With DFT (PBEsol), we obtain for trigonal ZrWC (P3m1, trigonal) a formation energy from the elements of -0.4 eV per atom. Calculations on the (11-20) surface of RbKH2 (R-3m) (6.2 Å film) with HSE06+D3(BJ) yield an electron affinity of 0.9 eV. Calculations on the (001) surface of rock-salt ScN (Fm-3m) (13.6 Å film) with DFT (PBE) yield a surface energy γ of 1.2 J/m². Calculations on a (110)-oriented tetragonal Ti₂RuCu surface (P4/mmm, tetragonal) (4.3 Å film) with DFT (PBEsol) yield a DOS within ~0.2 eV of EF of 1.058 states/eV per atom. With DFT-LDA, we obtain for Cu substituting for Li in Li3NbS4 (P-43m) (1 in 12) a substitutional energy of 1.4 eV. With r2SCAN meta-GGA, we obtain for a Cd-for-Sb substitution (Cd_Sb) in trigonal Hf₆NiSb₂ (P31m, trigonal) (1 in 6) a DOS within ~0.4 eV of EF of 0.649 states/eV per atom. With DFT (PBEsol), we obtain for the (100) surface of CaNi2Ge2 (I4/mmm) (4.0 Å film) a mean nearest-neighbour distance of 2.396 Å, a film thickness (nucleus to nucleus) of 2.563 Å and a shortest interatomic distance d_min of 2.310 Å. Calculations on a (112̄0)-oriented rhombohedral ordered Cd₀.₅Mg₀.₅S₀.₅Se₀.₅ surface (R3m, rhombohedral) (6.3 Å film) with HSE06@PBE yield an electron affinity of 3.6 eV. With r2SCAN meta-GGA, we obtain for a neutral Ag interstitial in rock-salt AgCl (Fm-3m) (32-atom cell) a computed largest spacing between adjacent energy levels near the Fermi level of 0.985 eV and a computed energy gap between occupied and unoccupied states of 0.000 eV. Experimentally, undoped AgCl (Fm-3m) has a band gap of 3.2 eV (298 K). Calculations on the (11-20) surface of GaAlNP (P3m1) (3.5 Å film) with DFT-LDA yield an E_vac − E_VBM of 5.8 eV. With DFT (PBE), we obtain for a (111)-oriented Si surface (12.6 Å film, hydrogen-capped) a γ (relative to bulk and molecular H₂) of 0.093 J/m². Calculations on a (112̄0)-oriented trigonal Co₂Pd surface (P3̄m1, trigonal) (5.1 Å film) with DFT-LDA yield a DOS within ~0.2 eV of EF of 1.031 states/eV per atom, a spin polarisation in the vicinity of the Fermi level of -72.79 % and a maximum site-projected spin moment of 1.907 μ_B. With DFT (PBEsol), we obtain for the (010) surface of Sn2GeSi (Cm) (5.5 Å film) (remark: doubtful) a DOS within ~0.2 eV of EF of 0.486 states/eV per atom. With DFT (PBEsol), we obtain for a (0001)-oriented hexagonal WPb₂ surface (P6₂22, hexagonal) (5.0 Å film) a work function Φ of 4.1 eV. Calculations on the neutral H interstitial (Hᵢ) in B1 CsCl (32-atom cell, Cs-rich) with PBE+D3(BJ) (remark: doubtful: it includes the strain energy of another functional's geometry) yield a defect formation enthalpy ΔHf of 2.3 eV. With DFT (PBEsol), we obtain for Cl substituting for S in Ni3Tl2S2 (R-3m) (25% Cl) (remark: doubtful: the average over energy may be far from the value at the Fermi level itself, and can even change the other way) a DOS within ~0.4 eV of EF of 0.592 states/eV per atom. Calculations on a two-dimensional structure of monoclinic As₂Se₃ (P2₁/c, monoclinic) (3 layers) with PBE+D3(BJ) yield an energy of cleavage of 0.5 J/m². Calculations on a (112̄0)-oriented trigonal Zn₃SSeTe surface (P3m1, trigonal) (6.1 Å film) with PBE0@PBE yield an E_vac − E_VBM of 6.6 eV. Calculations on a (100)-oriented tetragonal FeNiB₂ surface (I4̄m2, tetragonal) (7.4 Å film) with DFT (PBE) yield a net magnetization of 0.3 μ_B/atom. Calculations on a (010)-oriented monoclinic TaW₃Ag surface (Cm, monoclinic) (6.8 Å film) with EAM (force field) yield a surface energy γ of 1.9 J/m². Calculations on bcc K with r²SCAN+D3(BJ) yield a volume of 74 Å³/atom. Experimentally, K (Im-3m) has a volume of 75.62 Å³/atom (diffraction). Calculations on a neutral Hf vacancy (V_Hf) in trigonal ordered Hf₀.₅Zr₀.₅STe (P3m1, trigonal) (24-atom cell) with PBE+D3(BJ) yield a DOS within ~0.4 eV of EF of 0.273 states/eV per atom. With DFT (PBEsol), we obtain for the (0001) surface of C40 TaSi2 (P6422) (6.6 Å film) a surface energy γ of 2.6 J/m². With PET-OMat-S (machine-learned potential), we obtain for a Te-for-P substitution (Te_P) in tetragonal ordered NaReAs₀.₅P₀.₅ (P4mm, tetragonal) (under +3% of biaxial strain in the (001) plane, 1 in 4) a substitutional energy of 1.3 eV.